How well do first-principles methods describe Li2In2SiS6 (Cc)?

Density. Measurements give 3.203 g/cm³ (monoclinic, calculated from X-ray cell). Calculations give 3.13 g/cm³ with r2SCAN meta-GGA, 3.21 g/cm³ with r2SCAN+rVV10, 3.117 g/cm³ with HSE06 hybrid DFT and 3.15 g/cm³ with r2SCANh.

Band gap. In the lab it is 3.61 eV (powder). Calculations give 3.56 eV with B3LYP, on the r2SCAN structure, 2.12 eV with DFT (PBE), 2.61 eV with SCAN, 2.10 eV with DFT (PBEsol), 2.85 eV with LAK, 3.94 eV with DD-r2SCANH with spin-orbit coupling, 4.09 eV with evGW0, on the r2SCAN structure, 2.65 eV with r2SCAN meta-GGA, 4.00 eV with PBE0, 1.99 eV with DFT-LDA, 3.75 eV with HISS, on the r2SCAN structure, 3.26 eV with HSE06 hybrid DFT, 2.22 eV with RPBE and 4.03 eV with DD-RSH-CAM with spin-orbit coupling, on the r2SCAN structure.

Volume. Experiment gives 21.87 Å³/atom (296 K, diffraction). Calculations give 22.47 Å³/atom with HSE06 hybrid DFT, 22.41 Å³/atom with PBE0, 23.87 Å³/atom with vdW-DF2, 22.14 Å³/atom with MS2, 22.34 Å³/atom with r2SCAN meta-GGA, 20.74 Å³/atom with HSE06+D3, 24.52 Å³/atom with BLYP, 21.81 Å³/atom with r2SCAN+D3(BJ)-ATM, 22.93 Å³/atom with DFT (PBE), 21.61 Å³/atom with HSEsol, 20.68 Å³/atom with DFT-LDA, 21.64 Å³/atom with DFT (PBEsol), 21.69 Å³/atom with vdW-DF-cx and 24.06 Å³/atom with revPBE.